| Compound | Symmetry | Case | Functional | Remark | Result | measured |
|---|---|---|---|---|---|---|
| graphite (C) | P6_3/mmc | neutral fluorine interstitial defect, 36 atoms/cell | LDA | doubtful | M_tot per cell 0.055 μ_B; maximum local spin moment 0.005 μ_B | - |
| O4 Ti1 Zr1 | Pmn2_1 | - | PBEsol | - | formation enthalpy -3.19 eV atom⁻¹ | O4 Ti1 Zr1 (Pbcn): formation enthalpy -2024.1 kJ/mol (298 K) |
| Se1 Te1 W1 | - | neutral missing tellurium atom in a sheet, 36 atoms/cell | r²SCAN | - | height difference Δz between the highest and lowest atoms 3.723 Å; avg. 1NN radial relaxation around the defect (+ outward, − inward) -0.105 Å; displacement d_max of the most displaced host atom 0.232 Å | - |
| Al1 Cu2 Ti3 (010) surface | Pmmn | 4.2-Å-thick slab | LDA | - | ⟨d_NN⟩ 2.529 Å; slab thickness between the outermost nuclei 2.777 Å; minimum atomic pair distance r_min 2.517 Å | - |
| LiCuIn2Se4 | I-4 | neutral Cu vacancy, 32-atom cell, from the pure elements | PBEsol | - | formation enthalpy 0.93 eV | - |
| chalcopyrite AgInS2 (110) surface | I-42d | 8.2-Å-thick slab | PET-OMAD-S (machine-learned potential) | - | surface energy γ 0.39 J m⁻² | - |
| Ag1 C2 K1 Mo2 | P-6m2 | neutral silver-on-carbon antisite, 24-atom simulation cell, with respect to the elemental phases | MACE-MPA-0 (machine-learned potential) | - | formation enthalpy 2.71 eV | - |
| F6 Rb2 Sn1 | P-3 | neutral missing fluorine atom, 27 atoms/cell | PBE+D3 | - | M_tot per cell 1 μ_B; maximum local spin moment 0.401 μ_B | - |
| CsNbWO6 | Imma | - | PBEsol | - | calculated widest band gap in the vicinity of the Fermi level 2.803 eV; calculated occupied-unoccupied gap 2.803 eV | CsNbWO6 (alloy, Fd-3m): band gap 3.5 eV (diffuse reflectance) |
| Lu1 O6 Sc2 Y1 | R3 | - | PBEsol | - | Debye temperature from elastic wave velocities 515.1 K | - |
| Ge1 Si1 (100) surface | Pnma | film thickness: 16.3 Å, termination: H | PBE | - | film thickness t between the outermost non-hydrogen atom centers 13.83 Å; smallest separation between two non-hydrogen atoms 2.374 Å | - |
| CdZn3S2O2 | Amm2 | - | PBEsol | - | formation enthalpy -1.00 eV atom⁻¹ | - |